With HSE, we obtain for UPt₂In in I4/mmm ((001) plane strained biaxially by +3%) a net moment of 0.00 μB per atom.

Calculations on Co₅Pd₂ in Immm (opposite spins on successive (110) layers) with r²SCAN yield a net moment of 0.00 μB per atom.

Calculations on Fe₄CoNi₁₅ in P4/mmm (under 12 GPa) with vdW-DF2 yield a net moment of 1.07 μB per atom.

With HSE, we obtain for CuV₃O₈ in C2/m (remark: doubtful: the result may have an error that comes from the set-up or the analysis) a net moment of 0.00 μB per atom.

Calculations on Cs₂ReF₆ (cesium hexafluororhenate(IV)) in P-3m1 ((0001) plane strained biaxially by +1.5%, remaining dimensions unchanged) with GGA-PBEsol yield a net moment of 0.33 μB per atom.

Calculations on Fe2CrCSn in P4/mmm (+2% biaxial strain in the (001) plane, other dimensions held) with r²SCAN+SOC yield a net moment of 1.08 μB per atom.

With rev-vdW-DF2, we obtain for Mo₃VS₈ in P-6m2 ((0001) plane strained biaxially by -1.5%) a net moment of 0.05 μB per atom.

Calculations on Pu₃Cd in P4mm with rMS-RPBEl yield a net moment of 0.00 μB per atom.

Calculations on CrSnS2 in R-3m (spins 120° spiral) with r²SCAN yield a net moment of 0.00 μB per atom.

With OFR2, we obtain for MnCuZn6 in P4/mmm a net moment of 0.39 μB per atom.

Calculations on FeCo₄Pt₆Cu in Pmm2 with r²SCAN yield a net moment of 1.12 μB per atom.

With vdW-DF2, we obtain for NiCl3 in R-3c a net moment of 0.25 μB per atom.

Calculations on TiMn₂In in P4/mmm with TM (remark: doubtful) yield a net moment of 0.79 μB per atom.

Calculations on infinite-layer NdNiO₂ with LDA (VWN) yield a net moment of 0.75 μB per atom.

Calculations on L10 NiPt with HSE yield a net moment of 0.74 μB per atom. Measurements on Ni0.5Pt0.5 (alloy, Fm-3m) find a saturation moment per atom of 0.22 μB (average moment per atom).

With LDA, we obtain for tetragonal rutile vanadium dioxide a net moment of 0.33 μB per atom.

With HSE, we obtain for Hf₂TiIrO₈ in C2/m a net moment of 0.08 μB per atom.

Calculations on Nb₃Mn₅Co₃Zn in P3m1 (ε_[0001] = +0.75%, uniaxial) with r²SCAN (remark: doubtful) yield a net moment of 0.19 μB per atom.

Calculations on Y3Ni2MnAl3 in P-62m (-2.25% biaxial strain in the (0001) plane) with MS-B86bl yield a net moment of 0.36 μB per atom.

Calculations on Mn₂Fe₃Co₂ in Cm with GGA-PBEsol yield a net moment of 1.70 μB per atom.

With mBJ, we obtain for MnGeO2 in Cmc21 (+2% biaxial strain in the (010) plane) a net moment of 0.00 μB per atom.

With HSE12s, we obtain for Co₂B (dicobalt boride) in I4/mcm (remark: doubtful: the cell isn't fully relaxed) a net moment of 1.25 μB per atom. Measurements on it find a saturation moment per atom of 0.507 μB (Al2Cu type, bulk magnetic measurements).

Calculations on Ce2GeCl2 in P-3m1 (at 8 GPa) with PBEsol+SOC yield a net moment of 0.32 μB per atom.

With r²SCAN, we obtain for Sr₂Cu₂Cr₂TeS₅ in Pm a net moment of 0.50 μB per atom.

With GGA-PBEsol, we obtain for Mn5PtNi2 in I4/mmm (remark: doubtful) a net moment of 0.77 μB per atom.

Calculations on UCuSn in P6₃/mmc ((0001) plane strained biaxially by +1%) with HSE yield a net moment of 0.95 μB per atom.

Calculations on FePt₃Ni₄ in Immm with PBEsol+SOC yield a net moment of 0.85 μB per atom.

With PBEsol+SOC, we obtain for Ba2LaRuO6 in R-3 (-0.8% uniaxial strain along [1-100]) a net moment of 0.30 μB per atom.

Calculations on Ti4CrN4 in I4/m with BEEF-vdW yield a net moment of 0.08 μB per atom.

With OFR2, we obtain for MnAu9Pt2 in P4/mmm a net moment of 0.38 μB per atom.

Calculations on Fe2WCSn in P4/mmm (+2% biaxial strain in the (001) plane) with mBEEF yield a net moment of 0.79 μB per atom.

With LDA, we obtain for PtFeCo6 in Cmmm a net moment of 1.53 μB per atom.